formula	space group	functional	remark	average volume per atom [Å^3/atom]	experiment
Zr3Al	Pm-3m	rev-vdW-DF2	-	21	volume 21.18 Å³/atom (diffraction)
Ir	-	PBEsol, at 300 K with vibrations, on the crystal relaxed again in that	-	14	volume 14.15 Å³/atom (diffraction)
Heusler GaVCo₂	-	B3LYP	-	12	volume 12.08 Å³/atom (diffraction)
CsSbS₂	No. 14	BLYP	it relaxed far from the starting structure	70	volume 32.64 Å³/atom (diffraction)